Calculated properties

compound  symmetry  case  method  remark  result  measured
orthorhombic LaO<sub>4</sub>Ta  -  -3% uniaxial strain along [100]  PBEsol  doubtful  electron effective mass m* 1.27 m0  -
HfZr2Se3Te3  P3m1  -  HSE06  -  calculated band gap 0.00 eV  -
Cl<sub>4</sub>Sb<sub>4</sub>Se<sub>3</sub>Te  #156  -  PET-OMAD-S+D3(BJ) (machine-learned potential)  -  frequency of the lowest Γ-point optical mode (negative values denote imaginary frequencies) 56.25 cm-1  -
BaMn<sub>4</sub>P<sub>4</sub>Y  #123  at 4.5 GPa  PBEsol  -  magnetization M 0.53 μB/atom  -
Ta2Re4W  C2/m  -  r2SCAN+SOC  -  density of states N(E) averaged over approximately E<sub>F</sub> ± 0.2 eV 0.626 states/eV per atom  -
Ge<sub>7</sub>Si<sub>4</sub>Sn<sub>3</sub>  #160  R3m order with 29% unlike pairs  r2SCAN  -  density of states N(E) averaged over approximately E<sub>F</sub> ± 0.4 eV 0.052 states/eV per atom  -
ordered Cd<sub>0.375</sub>Zn<sub>0.625</sub>S<sub>0.75</sub>Te<sub>0.25</sub>  #156  -  Stillinger-Weber (force field)  -  elastic constant C<sub>44</sub> 30.06 GPa; ν<sub>H</sub> 0.310; longitudinal wave velocity of the polycrystalline aggregate 5.309 km s⁻¹; speed of sound (shear waves, polycrystal) 2.787 km s⁻¹; θ<sub>D</sub> from elastic constants 322.6 K  -
Hf<sub>3</sub>PtSe<sub>8</sub>  #164  -4.5% biaxial strain in the (0001) plane  rev-vdW-DF2  -  calculated band gap 0.00 eV  -
CoGaO<sub>6</sub>Sr  #162  -  v2-sregTM  doubtful: the cells may be in different spin or electronic states, so their differences needn't come from the stated change  density of states N(E) averaged over approximately E<sub>F</sub> ± 0.4 eV 0.661 states/eV per atom; spin polarization P close to the Fermi level -33.90 %  -
F<sub>3</sub>KPb  #221  -  PBEsol+SOC  -  hole conductivity effective mass (directional harmonic mean) 0.301 m0  -
Cu<sub>2</sub>S<sub>4</sub>SnZn  #39  -  PET-MAD-S 1.6 (machine-learned potential)  -  energy difference ΔE with respect to the I-4 ordered configuration 85.29 meV atom⁻¹  -
wurtzite GaP  P63mc  at 4 GPa  HSE06  -  electron effective mass m* 0.31 m0  GaP (F-43m): electron mass 0.254 m_e (n-type, cyclotron mass, B along [100], pulsed-field cyclotron resonance)
SrNb2O6  P-31m  -1.6% biaxial strain in the (0001) plane  SevenNet-0 (machine-learned potential)  -  mean atomic volume 14.8 Å^3/atom  unstrained SrNb2O6 (P21/c): volume 13.18 Å³/atom (diffraction)
NbFePd4  Cmmm  -  HSE06  -  calculated band gap 0.00 eV  -
Hf<sub>3</sub>In<sub>3</sub>Sc<sub>2</sub>  #71  -  PBEsol  -  frequency of the lowest Γ-point optical mode (negative values denote imaginary frequencies) 73.96 cm-1  -
ordered PbHgS<sub>1.5</sub>Te<sub>0.5</sub>  #38  -  PBEsol  -  calculated E<sub>g</sub> (direct) 0.419 eV  -